Computed values

| Formula | Symmetry | Case | experiment | Theory | Remark | Result |
|---|---|---|---|---|---|---|
| ZrTiSi4 | F222 | - | - | GGA-PBE | - | volume 15.5 Å3/atom |
| orthorhombic PtCu5 intermetallic | No. 65 | [001] axis strained uniaxially by +1% | - | GGA-PBEsol | - | volume 12.1 Å3/atom |
| V6FeNi | Pm-3 | - | - | GGA-PBEsol | - | a 4.597 Å; theoretical density 7.183 g/cm3; average nearest-neighbor distance 2.350 Å |
| orthorhombic InS (indium sulfide) | No. 58 | (100) plane strained biaxially by +1.2% | unstrained InS (orthorhombic, Pnnm): electron mass 0.4 m_e | GGA-PBE | - | conduction-band effective mass 0.40 m0 |
| hexagonal Tl3ClBr2 | No. 187 | (0001) plane strained biaxially by -2.4% | - | PET-MAD-S 1.6 (machine-learned potential) | - | volume 34.9 Å3/atom |
| fluorite TiO2 | - | - | TiO2 (phase not stated): band gap 3.0 eV (bulk) | GW (G0W0 from PBE) | - | theoretical band gap 2.21 eV |
| bcc K | - | - | shear modulus 1.3 GPa (bcc), Young's modulus 3.4 GPa, C11 3.7 GPa (cubic, single crystal, 295 K), C12 3.15 GPa (bcc, single crystal, 295 K, adiabatic) | LDA | - | density of states N(E) averaged over approximately EF ± 0.2 eV 0.658 states/eV per atom; average Fermi velocity 8.741 10⁵ m/s; shear modulus (VRH average) 2.95 GPa; Young's modulus (Voigt–Reuss–Hill average) 7.83 GPa; C11 10.04 GPa; C12 6.39 GPa |
| monoclinic Na3Bi2 intermetallic | No. 15 | - | - | GGA-PBEsol | - | ⟨d⟩ from the Na site to its 10 NNs 3.439 Å |
| rhombohedral Cd5SeTe4 | No. 160 | (0001) plane strained biaxially by -2.4% | - | GGA-PBEsol | - | relative change in the (0001) interplanar spacing 2.075 % |
| YPb2TaO6 | Amm2 | - | - | PBE0 | - | theoretical band gap 4.57 eV |
| orthorhombic SnSi2CGe2 | No. 44 | - | - | PW91 | - | density of states N(E) averaged over approximately EF ± 0.2 eV 0.233 states/eV per atom |
| ilmenite TiCdO3 | No. 148 | - | highest zone-centre phonon 694 cm⁻¹ (powder, Raman spectroscopy) | r²SCAN | without LO-TO splitting | highest optical phonon frequency at Γ 693 1/cm |
| Ba3HfPb2O9 | Amm2 | on the lattice of Ba3HfTi2O9 | - | GGA-PBE | - | theoretical band gap 1.00 eV |
| hexagonal LaCl3 | - | - | band gap 7.0 eV | HSE06 | - | theoretical minimum vertical band gap 5.683 eV |
| In2O3 | R-3 | - | In2O3 (cubic bixbyite, Ia-3): band gap 2.9 eV | WC | - | theoretical minimum vertical band gap 1.015 eV |
| orthorhombic ZrTiO4 (zirconium titanium oxide) | No. 30 | - | ZrTiO4 (orthorhombic alpha-PbO2 type, disordered, Pbcn): formation enthalpy -2015 kJ/mol, or -3.481 eV/atom (powder, 298 K, oxide-melt solution calorimetry with tabulated oxide enthalpies) | MACE-MPA-0+D3(BJ) (machine-learned potential) | - | ΔEf -3.37 eV per atom |
| VNiAg | Imm2 | - | - | GGA-PBEsol | - | theoretical band gap 0.00 eV |
| orthorhombic Al3TaLaCa3O12 | No. 38 | - | - | PW91 | doubtful: it includes the strain energy of another functional's geometry | ΔEf -3.00 eV per atom |
| rhombohedral GaBP2 | No. 160 | (0001) plane strained biaxially by -4.5% | - | r²SCAN | - | a 3.369 Å; unit-cell parameter c 17.89 Å; theoretical density 4.037 g/cm3; average nearest-neighbor distance 2.043 Å; shortest Ga nearest-neighbour distance 2.213 Å; maximum distance from Ga to its first-shell neighbors 2.329 Å |
| monoclinic YSc2Ga3N6 (yttrium scandium gallium nitride) | No. 8 | - | - | GGA-PBEsol | - | volume 11.1 Å3/atom |
| orthorhombic PtAl7 intermetallic | No. 47 | - | - | EAM (force field) | - | volume 16.0 Å3/atom |
| rhombohedral ZnCdTe2 (zinc cadmium telluride) | No. 160 | (0001) plane strained biaxially by +2.25% | - | MACE-MPA-0 (machine-learned potential) | - | volume 34.2 Å3/atom |
| cubic Hf3NbO8 (hafnium niobium oxide) | No. 221 | - | - | MACE-MPA-0 (machine-learned potential) | - | shear modulus (VRH average) 104.4 GPa; Young's modulus (Voigt–Reuss–Hill average) 276.6 GPa; C11 580.4 GPa; C12 105.2 GPa; C44 55.72 GPa; Poisson's ratio (Voigt–Reuss–Hill average) 0.325 |
| monoclinic BaLiB3S6 | No. 9 | (001)-plane biaxial strain: +3%, cell clamped out of plane | - | GGA-PBE | - | total energy per atom referenced to zero strain 7.427 meV atom⁻¹; mean in-plane stress σ∥ (positive = tensile) 1.642 GPa |